DFT results

## rock-salt indium phosphide (space group Fm3̄m, no. 225), -2.25% uniaxial strain along [111]
GFN1-xTB (tight binding) results
remark: without LO-TO splitting
highest-frequency Γ mode without LO–TO splitting: 242 1/cm
experiment: unstrained InP (zinc blende, F-43m): highest zone-centre phonon 305 cm⁻¹ (single crystal, 300 K, Raman scattering)

## L12 TiIr₃ (space group Pm3̄m, no. 221), -1% biaxial strain in the (111) plane
HSE06 hybrid DFT results
remark: without LO-TO splitting
highest-frequency Γ mode without LO–TO splitting: 222 1/cm

## monoclinic Zn₂Pb₂Bi₃As (space group C2, no. 5)
HSE06 hybrid DFT results
remark: without LO-TO splitting
highest-frequency Γ mode without LO–TO splitting: 225 1/cm

## orthorhombic BeCd₃SeTe₃ (space group Pmm2, no. 25)
r2SCAN meta-GGA results
remark: without LO-TO splitting
highest-frequency Γ mode without LO–TO splitting: 422 1/cm

## tetragonal Sr₂CuInO₃S (space group P4/nmm, no. 129), +1.6% biaxial strain in the (001) plane
r2SCAN meta-GGA results
remark: without LO-TO splitting
highest-frequency Γ mode without LO–TO splitting: 616 1/cm

## BaMgSiSn2 (space group I-4m2), on the lattice of BaMgGaSn2
r2SCAN meta-GGA results
remark: without LO-TO splitting
highest-frequency Γ mode without LO–TO splitting: 233 1/cm

## MgPb3SnS5 (space group R3m), -3.6% uniaxial strain along [0001]
GGA-PBEsol results
remark: without LO-TO splitting
highest-frequency Γ mode without LO–TO splitting: 271 1/cm

## trigonal Ta₄WC₂N₃ (space group P3m1, no. 156)
SevenNet-0 (machine-learned potential) results
remark: without LO-TO splitting
highest-frequency Γ mode without LO–TO splitting: 719 1/cm